Formula; Symmetry; Case; measured; Method; Remark; Result
rhombohedral Au₅Bi; #155; +0.8% uniaxial strain along [1-100]; -; LDA; -; density of states within about 0.2 eV of the Fermi level 0.260 states/eV per atom
SrGa2Sn; P4/mmm; at 0.5 GPa; -; r²SCAN; doubtful; "density of states within about 0.2 eV of the Fermi level 0.494 states/eV per atom; mean Fermi velocity 6.390 10⁵ m/s"
AuPdPtSn; F-43m; on the lattice of AuCuPtSn; -; PBE; -; "density of states within about 0.2 eV of the Fermi level 0.398 states/eV per atom; mean Fermi velocity 9.368 10⁵ m/s"
trigonal ordered In₀.₅Al₀.₅P₀.₅Sb₀.₅; #156; on the lattice of GaAlPSb; -; LDA; -; "density of states within about 0.2 eV of the Fermi level 0.151 states/eV per atom; mean Fermi velocity 3.349 10⁵ m/s"
tetragonal Pb₂SbTaO₆; #123; on the lattice of Ba2SbTaO6; -; PBE; -; density of states within about 0.2 eV of the Fermi level 0.161 states/eV per atom
rhombohedral GaB₃N₂As₂; #160; -; -; PBEsol; -; density of states within about 0.2 eV of the Fermi level 0.039 states/eV per atom
MoAsI; P-6m2; at 1.5 GPa; -; PBE; -; density of states within about 0.2 eV of the Fermi level 0.876 states/eV per atom
hexagonal CrB₂ (chromium diboride); #191; on the lattice of MoB2; CrB2 (P6/mmm): ordered moment 0.5 μB (for Cr, in a cycloidal order, by neutron scattering, on a very thin sample); BLYP; -; "density of states within about 0.2 eV of the Fermi level 0.652 states/eV per atom; mean Fermi velocity 2.307 10⁵ m/s; spin polarisation near the Fermi level 69.18 %; largest spin moment on one atom 2.106 μB"
cubic TiAs (titanium arsenide); #225; -; -; WC; -; "density of states within about 0.2 eV of the Fermi level 0.754 states/eV per atom; mean Fermi velocity 4.457 10⁵ m/s"
tetragonal V₂FeAu; #123; -; -; PBEsol; -; "density of states within about 0.2 eV of the Fermi level 1.397 states/eV per atom; mean Fermi velocity 2.447 10⁵ m/s; spin polarisation near the Fermi level 14.13 %; largest spin moment on one atom 1.138 μB"
monoclinic PtPd₃Si₄; #6; +3.6% biaxial strain in the (010) plane, other dimensions held; -; r²SCAN; -; "density of states within about 0.2 eV of the Fermi level 0.275 states/eV per atom; energy relative to the unstrained cell 41.26 meV/atom; mean in-plane stress, positive in tension 11.07 GPa"
tetragonal CuMnP; #129; -; -; PBE; -; "density of states within about 0.2 eV of the Fermi level 0.295 states/eV per atom; largest spin moment on one atom 2.851 μB"
tetragonal NaYBi₆; #123; at 4.5 GPa; -; PBE; -; density of states within about 0.2 eV of the Fermi level 0.445 states/eV per atom
hexagonal Pd₆GeSi₂; #174; -2.25% uniaxial strain along [0001]; -; MS2; -; density of states within about 0.2 eV of the Fermi level 0.213 states/eV per atom
tetragonal Pb₂TiNbO₆; #123; -; -; PBE; -; "density of states within about 0.2 eV of the Fermi level 0.254 states/eV per atom; spin polarisation near the Fermi level 2.81 %; largest spin moment on one atom 0.076 μB"
rhombohedral Ti₄NbN₅; #166; -; -; PBE; -; density of states within about 0.2 eV of the Fermi level 0.411 states/eV per atom
orthorhombic GeSiCSn; #25; -; -; PBEsol; -; "density of states within about 0.2 eV of the Fermi level 0.267 states/eV per atom; mean Fermi velocity 8.361 10⁵ m/s"
A15 V3Ge; Pm-3n; +1% uniaxial strain along [111]; -; r²SCAN; -; "density of states within about 0.2 eV of the Fermi level 1.394 states/eV per atom; energy relative to the unstrained cell 0.508 meV/atom; uniaxial stress, positive in tension 1.528 GPa"
Fe2RhCo; Cmcm; -1.5% biaxial strain in the (001) plane; -; PBE; -; "density of states within about 0.2 eV of the Fermi level 0.905 states/eV per atom; spin polarisation near the Fermi level -73.06 %; largest spin moment on one atom 2.934 μB; mean in-plane stress, positive in tension -5.693 GPa"
orthorhombic Sn₂SiC; #25; -; -; PBE; -; "density of states within about 0.2 eV of the Fermi level 0.461 states/eV per atom; mean Fermi velocity 6.224 10⁵ m/s"
CuTe; -; sheet; -; r²SCAN; -; density of states within about 0.2 eV of the Fermi level 0.338 states/eV per atom
R8 germanium; #148; +3% biaxial strain in the (0001) plane; -; PBE; -; "density of states within about 0.2 eV of the Fermi level 0.159 states/eV per atom; energy relative to the unstrained cell 14.84 meV/atom; mean in-plane stress, positive in tension 3.429 GPa"
Heusler MnRh2Sn; Fm-3m; -; -; PBEsol; -; "density of states within about 0.2 eV of the Fermi level 0.500 states/eV per atom; mean Fermi velocity 4.117 10⁵ m/s; spin polarisation near the Fermi level 6.60 %; largest spin moment on one atom 3.724 μB"
orthorhombic PtHgPb; #74; -; -; PBE; -; density of states within about 0.2 eV of the Fermi level 0.410 states/eV per atom